Computed values

crystal, symmetry, case, expt., theory, remark, result
AgHg2AlTe4, I-42m, -, -, HSE, -, computed least direct gap 0.92 eV; computed band gap with spin-orbit coupling 0.65 eV
chalcopyrite copper indium sulfide, -, -, "band gap = 1.54 eV (direct), band gap = 1.5 eV (optical absorption and thermoreflectance)", HSE, -, computed least direct gap 1.20 eV; computed band gap with spin-orbit coupling 1.19 eV
AgZn₂AlSe₄, "I-42m, no. 121", -, -, HSE, -, computed least direct gap 2.21 eV
CdZn₃Se₄, "P-43m, no. 215", -, "CdZn3Se4 (alloy, F-43m): band gap = 2.46 eV (film, 15 K, photoluminescence)", HSE, -, computed least direct gap 2.11 eV
SnSb₄Te₇, "P-3m1, no. 164", -, -, HSE, -, computed least direct gap 0.42 eV; computed band gap with spin-orbit coupling 0.00 eV
In2Ga4O9, P-3c1, -, -, r²SCAN, -, computed least direct gap 2.72 eV
Na₂MgGeO₄, "I-4, no. 82", -, -, HSE, -, computed least direct gap 5.34 eV; computed band gap with spin-orbit coupling 5.22 eV; density 3.23 g/cm³; energy above competing phases 17 meV/atom
In₄SeS₅, "Imma, no. 74", -, -, HSE, -, computed least direct gap 1.45 eV; computed band gap with spin-orbit coupling 1.35 eV
Ca₂HgZn₂Se₅, "I-4m2, no. 119", -, -, r2SCAN+rVV10, -, computed least direct gap 1.33 eV
kesterite Ag₂ZnSnTe₄, -, -, -, HSE, -, computed least direct gap 0.90 eV; computed band gap with spin-orbit coupling 0.67 eV; density 5.83 g/cm³; energy above competing phases -13 meV/atom
CdIn₂GeN₄, "I-42m, no. 121", -, -, HSE, -, computed least direct gap 1.14 eV; computed band gap with spin-orbit coupling 1.14 eV
IrAsSe, "P2₁3, no. 198", -, -, HSE, -, computed least direct gap 2.55 eV
NaAg₂SbO₄, "P4₁22, no. 91", -, -, r²SCAN, -, computed least direct gap 1.28 eV
BaPr₂ZnS₅, "I4/mcm, no. 140", -, -, HSE, 4f levels left out, computed least direct gap 2.09 eV; computed band gap with spin-orbit coupling 2.09 eV
Zn₂SnSiP₄, "I-4, no. 82", -, -, HSE, -, computed least direct gap 2.14 eV; computed band gap with spin-orbit coupling 1.91 eV
KBiO2, C2/c, -, -, HSE, -, computed least direct gap 2.62 eV; computed band gap with spin-orbit coupling 2.59 eV
TaNbO₅, "Pnma, no. 62", -, -, HSE, -, computed least direct gap 3.94 eV
BaMn₂P₂, "I4/mmm, no. 139", -, -, HSE, -, computed least direct gap 1.22 eV
BiNiO₄, "I4₁md, no. 109", -, -, r2SCAN+U+rVV10, -, computed least direct gap 0.23 eV
LiTbSe₂, "R-3m, no. 166", -, -, HSE, 4f levels left out, computed least direct gap 3.52 eV; computed band gap with spin-orbit coupling 2.19 eV
Mg₂TeS, "I-42d, no. 122", -, -, HSE, -, computed least direct gap 3.40 eV; computed band gap with spin-orbit coupling 3.27 eV
AgSb2S3Cl, P21/m, -, -, HSE, -, computed least direct gap 1.46 eV; computed band gap with spin-orbit coupling 1.07 eV
indium niobate, "P2/c, no. 13", -, -, HSEsol, -, computed least direct gap 5.06 eV; density 6.40 g/cm³; energy above competing phases -56 meV/atom
NaYSn₂O₆, "P2₁/c, no. 14", no spin, -, r2SCAN+U, -, computed least direct gap 2.72 eV
lutetium stannate, "Fd-3m, no. 227", -, -, r2SCANh, -, computed least direct gap 4.38 eV; computed band gap with spin-orbit coupling 4.36 eV; density 8.56 g/cm³; energy above competing phases -22 meV/atom
Cs₂TiS₃, "Cmcm, no. 63", -, -, HSE, -, computed least direct gap 2.29 eV; computed band gap with spin-orbit coupling 2.29 eV
ScAl3N4, Amm2, -, -, HSE, -, computed least direct gap 4.37 eV
Sr₄Bi₂O, "I4mm, no. 107", -, -, HSE, -, computed least direct gap 1.60 eV
Sn₄TeSe₃, "Pm, no. 6", -, -, HSE, -, computed least direct gap 1.20 eV; computed band gap with spin-orbit coupling 0.76 eV
BaCaI₄, "P2/c, no. 13", -, -, HSE, -, computed least direct gap 4.79 eV
kesterite Ag₂ZnGeS₄, -, -, "Ag2ZnGeS4 (tetragonal, I-42m): band gap = 2.5 eV", HSE, -, computed least direct gap 2.16 eV; computed band gap with spin-orbit coupling 2.15 eV
C4N5S3, P21/c, -, -, HSE, -, computed least direct gap 0.59 eV